Calculated properties

When the point defect v_Mo× in WMoSe2Te2 [P3m1] (24-atom cell) is calculated with rev-vdW-DF2, the mean outward shift of the defect site's first shell of neighbours is -0.068 Å and the largest shift of a host atom is 0.132 Å.
We ran r²SCAN on Ta2NbVO10 (tantalum niobium vanadium oxide) [Pm] and found that its volume is 16 Å³/atom.
In experiments on PbS (Fm-3m), the formation enthalpy is -100.4 kJ/mol (298 K). We ran GGA-PBE on B1 PbS (remark: doubtful: it includes the strain energy of another functional's geometry) and found that its formation energy is -0.5 eV/atom.
As measured, bulk SiC (3C, F-43m) has a band gap of 2.4 eV (indirect, low temperature). We ran HSE06@PBE on zinc-blende SiC(110) (10.8 Å film, hydrogen-capped) and found that its calculated band gap is 2.8 eV.
We ran RPBE on the (100) surface of Ru2Ir [Immm] (6.8 Å film) and found that its calculated band gap is 0.0 eV.
When a sheet of Bi2InSbS2Te4 [Pm] (1 layer) is calculated with HSE06@PBE, the calculated smallest direct gap is 1.421 eV.
When Ga4Te3Se [P-3m1] is calculated with r2SCAN+D3(BJ), the lattice constant a is 3.996 Å and the lattice constant c is 33.49 Å.
When Zn5S3TeSe [P1] is calculated with Stillinger-Weber (force field), the volume is 22 Å³/atom.
When intermetallic NiAl3(11-20) [R-3m] (5.7 Å film) is calculated with GGA-PBE, the surface energy is 1.2 J/m2.
We ran PET-OMat-S (machine-learned potential) on intermetallic YNiAl(10-10) [P-62m] (18.1 Å film) and found that its surface energy is 1.4 J/m2.
We ran PET-OMat-S (machine-learned potential) on the (001) surface of Ti7C2N5 [C2/m] (13.2 Å film) and found that its surface energy is 2.1 J/m2.
When a 2D sheet of 2H-WSSe (1 layer) is calculated with r2SCAN+D3(BJ) (remark: doubtful), the electron affinity is 4.1 eV.
We ran revPBE on Ba2CaReS6 (barium calcium rhenium sulfide) [I4/m] (remark: doubtful: the average over energy may be far from the value at the Fermi level itself, and can even change the other way) and found that its density of states within about 0.4 eV of the Fermi level is 0.473 states/eV per atom.
When Mo-site vanadium (site 3 of 4) in MoSSe [P3m1] (25% V) is calculated with vdW-DF-C09 (remark: doubtful: the moment doesn't fit the electron count, so bands are partly filled on this k-mesh), the net spin moment of the cell is 0.789 μB and the largest spin moment on one atom is 0.788 μB.
When a neutral O interstitial in AlSi2TaO8 [I-4m2] (24-atom cell) is calculated with DFT-LDA, the largest shift of a host atom is 0.498 Å.
When a neutral Re antisite on the S site (site 3 of 4) in ReW₂NbS₈ [Pmm2] (pure-element reservoirs, 24-atom supercell) is calculated with rev-vdW-DF2, the formation energy is 5.6 eV.
When MoSiC2 [P6_3mc] is calculated with GGA-PBE, the lattice constant a is 3.114 Å, the lattice constant c is 11.19 Å, the density is 5.234 g/cm³, the mean distance to the nearest neighbour is 1.940 Å and the shortest distance between two atoms is 1.886 Å.
We ran SevenNet-0 (machine-learned potential) on intermetallic HfZr5Au2Ag [Fmm2] and found that its formation energy is -0.3 eV/atom.
When CdZnGa4O8 (cadmium zinc gallium oxide) [F-43m] is calculated with DFT-LDA, the calculated widest gap near the Fermi level is 1.928 eV and the calculated gap between filled and empty levels is 1.928 eV.
When a sheet of NbS2Br2 [P-1] (1 layer) is calculated with HSE06@PBE, the calculated smallest direct gap is 2.577 eV.
When GeSiAs2O [Cc] is calculated with GGA-PBEsol, the hole mass (harmonic mean over directions) is 0.505 m_e, the shear modulus (Hill average) is 25.14 GPa, the Young's modulus (Hill average) is 58.91 GPa, the Poisson's ratio (Hill average) is 0.171, the longitudinal speed of sound in a polycrystal is 3.820 km/s and the transverse speed of sound in a polycrystal is 2.405 km/s.
We ran r²SCAN on the point defect v_O× in KO3Cl phase II [R3m] (45-atom cell) and found that its mean outward shift of the defect site's first shell of neighbours is -0.161 Å and its largest shift of a host atom is 0.247 Å.
We ran GGA-PBEsol on intermetallic CoAl2(11-20) [P-3m1] (6.9 Å film) and found that its surface energy is 1.8 J/m2.
In the lab, TaSi2 (P6422) shows a work function of 4.75 eV. We ran GGA-PBEsol on hexagonal TaSi2(0001) (10.9 Å film) and found that its work function is 4.2 eV.
Experiment gives InP (F-43m) an electron affinity of 4.4 eV (300 K). When the (10-10) surface of wurtzite InP [P63mc] (3.6 Å film) is calculated with HSE06@PBE, the electron affinity is 3.4 eV.
We ran GGA-PBEsol on intermetallic Pd2LiBi [Fm-3m] and found that its volume is 17 Å³/atom.
When NbVSn2O8 (niobium vanadium tin oxide) [Immm] is calculated with SevenNet-0 (machine-learned potential), the shear modulus (Hill average) is 60.84 GPa, the Young's modulus (Hill average) is 163.4 GPa, the highest zone-centre vibration of the computed cell is 735.6 cm⁻¹, the Poisson's ratio (Hill average) is 0.343, the longitudinal speed of sound in a polycrystal is 6.612 km/s and the transverse speed of sound in a polycrystal is 3.235 km/s.
When CdZnAsI(11-20) [R3m] (6.6 Å film) is calculated with GGA-PBEsol, the surface energy is 0.2 J/m2.
When Zr2TiN3 (zirconium titanium nitride) [I4/mmm] is calculated with GGA-PBE, the formation energy is -1.7 eV/atom.
As measured, ZnTe (F-43m) has a volume of 28.22 Å³/atom (diffraction). We ran GGA-PBEsol on ZnTe (zinc telluride) [F-43m] and found that its volume is 28 Å³/atom.
When the point defect Co_Pt (4-fold site) in LiPt2S3 (lithium platinum sulfide) [R-3m] (12.5% Co) is calculated with GGA-PBEsol, the net spin moment of the cell is 1 μB and the largest spin moment on one atom is 0.917 μB.
We ran PET-OMAD-S (machine-learned potential) on a neutral Te-on-Se antisite (next to 3 Mo) in TiMoSe2Te2 [P3m1] (24-atom cell, from the pure elements) (remark: doubtful: it includes the strain energy of another functional's geometry) and found that its formation energy is 0.4 eV.